DFT results

Q: What does PET-MAD-S 1.6+D3(BJ) (machine-learned potential) give for Au8SF6 in R-3?
A: The B0 is 92 GPa.

Q: What does PBEsol give for Ga in Fm-3m?
A: The cell volume per atom is 18 Å³/atom.
In experiments on Ga (Cmcm), the volume is 18.63 Å³/atom (220 K, diffraction).

Q: What does r²SCAN give for Mg3CdF8 in Cmmm (remark: doubtful)?
A: The hole eff. mass (directional harmonic avg.) is 1.593 mₑ.

Q: What does r²SCAN+D3(BJ) give for InGa7Se7S in P3m1 ((0001) biaxial strain, ε∥ = +3%, ε⊥ = 0)?
A: The nearest-neighbor distance averaged over all atoms is 2.484 Å, the shortest In–X distance (X in the first shell) is 2.611 Å and the longest In–X distance (X = first-shell neighbor) is 2.617 Å.

Task: estimate the PBEsol result for Pt3O4 in Pm-3n (-0.5% uniaxial strain along [001]).
Answer: cell volume per atom 12 Å³/atom

Task: estimate the r²SCAN+SOC result for Ba5AgZn4 in P4/mmm.
Answer: electronic DOS in a window of about ±0.2 eV centered on the Fermi energy 0.885 states/eV per atom

Q: What does HLE17 give for Ge3Cl2Br4 in P-3m1 ((0001) biaxial strain, ε = +3.6%)?
A: The calculated smallest direct gap is 3.107 eV.

Task: estimate the SevenNet-l3i5 (machine-learned potential) result for WNi7 in Fm-3m (uniaxially strained by +1.6% along [111]).
Answer: cell volume per atom 11 Å³/atom